## HfZr$_2$N$_3$ [No. 11]
DFT (PBE) results
DOS near E$_F$ (about ±0.4 eV): 0.312 states/eV per atom

## GeSi$_2$N$_4$ [No. 6], -3% [010] uniaxial strain
DFT (PBEsol) results
axial stress under uniaxial loading (tensile positive): -14.56 GPa

## TiCo [No. 123], pressurized to 9 GPa
DFT-LDA results
DOS near E$_F$ (about ±0.4 eV): 1.201 states/eV per atom
largest atomic spin magnetic moment: 0.000 μ_B

## Ta3Ni2Al4 [C222]
SevenNet-l3i5 (machine-learned potential) results
min. optical phonon freq. at Γ (imag. as negative): -64.05 1/cm

## Rb$_3$K$_3$Ag$_2$O$_2$ [No. 115]
AM05 results
remark: without LO-TO splitting
highest-frequency Γ mode without LO–TO splitting: 271 1/cm

## CdZn$_3$SSe$_3$ [No. 160], under uniaxial strain of +2% in the [1$\bar{1}$00] direction, other dimensions fixed
DFT-LDA results
hole conductivity effective mass (directional harmonic mean): 0.236 mₑ
energy relative to the unstrained structure: 2.737 meV atom⁻¹
axial stress under uniaxial loading (tensile positive): 2.181 GPa

## ZrRuSi$_2$ [No. 26]
PET-MAD-S 1.6 (machine-learned potential) results
G$_{Hill}$: 83.86 GPa
Young's modulus (Voigt–Reuss–Hill average): 211.4 GPa
polycrystalline Poisson's ratio ν (Hill average): 0.261
polycrystalline longitudinal sound velocity: 6.296 km s⁻¹
polycrystalline transverse sound velocity: 3.583 km s⁻¹
Debye temperature (elastic): 472.6 K

## Ga$_3$AlAs$_3$Sb [No. 8], under uniaxial strain of +1.6% in the [001] direction, other dimensions fixed
r2SCAN meta-GGA results
nearest-neighbor distance averaged over all atoms: 2.486 Å
shortest As–neighbor distance in the first coordination shell: 2.456 Å
maximum first-shell bond length around arsenic: 2.525 Å

## wurtzite InP, +6.75% [11$\bar{2}$0]/[1$\bar{1}$00] shear strain
B3PW91 results
calculated smallest valence-to-conduction band gap at the same k-point: 1.260 eV
expt.: InP (P63mc): band gap = 1.42 eV (nanostructure, 300 K, photoluminescence)

## Lu4IrAuAg2 [R-3m], -2.4% uniaxial strain along [0001]
MACE-MPA-0 (machine-learned potential) results
energy relative to the unstrained structure: 4.459 meV atom⁻¹
axial stress under uniaxial loading (tensile positive): -2.828 GPa

## InBAsSb [Pmm2]
DFT-LDA results
DOS near E$_F$ (about ±0.2 eV): 0.488 states/eV per atom
Fermi velocity averaged over the Fermi surface: 6.588 10⁵ m/s

## Zn$_2$Hg$_2$S$_3$Se [No. 160]
DFT (PBE) results
remark: doubtful: the gap is so narrow that the bands may be inverted
hole conductivity effective mass (directional harmonic mean): 0.101 mₑ

## CdHg$_3$STe$_3$ [No. 25], +1.5% [100] uniaxial strain
PET-OMAD-S (machine-learned potential) results
min. optical phonon freq. at Γ (imag. as negative): 17.69 1/cm

## Cd$_3$Hg$_3$Zn$_2$Se$_8$ [No. 35], ε$_{biax}$ = +2.4% in the (001) plane
PET-OMat-S (machine-learned potential) results
energy relative to the unstrained structure: 4.614 meV atom⁻¹
mean in-plane stress σ$_∥$ (positive = tensile): 1.068 GPa

## 1T-PdTe$_2$
optB88-vdW results
min. optical phonon freq. at Γ (imag. as negative): 47.42 1/cm

## beta-GaN, +1.5% [111] uniaxial strain
HSE06@PBE results
calculated smallest valence-to-conduction band gap at the same k-point: 2.628 eV
expt.: unstrained GaN (zinc blende, F-43m): band gap = 3.28 eV (direct)

## AgInAsI [No. 160]
DFT-LDA results
remark: without LO-TO splitting
highest-frequency Γ mode without LO–TO splitting: 224 1/cm

## Cd$_4$SSe$_2$Te [No. 156], P3m1 configuration, 10% heteroatomic pairs
PW91 results
remark: doubtful: it includes the strain energy of another functional's geometry
energy relative to the P3m1 ordering with 40% unlike pairs: -0.383 meV atom⁻¹

## InGaAl2O6 [R3], +3% uniaxial strain along [11-20]
HSE06@PBE results
calculated E$_g$: 4.29 eV

## HfAgSi2 [P4/nmm]
PET-OMAD-S (machine-learned potential) results
remark: without LO-TO splitting
highest-frequency Γ mode without LO–TO splitting: 316 1/cm

## PtSe$_2$, two-dimensional structure
DFT (PBEsol) results
average in-plane Young's modulus of the sheet: 68.60 N/m

## Zn$_6$Se$_5$Te [No. 146]
PET-OMAD-S (machine-learned potential) results
min. optical phonon freq. at Γ (imag. as negative): 48.34 1/cm

## Ta2NbAsO10 [Amm2]
GLLB-SC results
calculated smallest valence-to-conduction band gap at the same k-point: 5.420 eV

## MgZnO$_2$ [No. 65]
PBE+D3 results
V/N: 12.7 Å³ per atom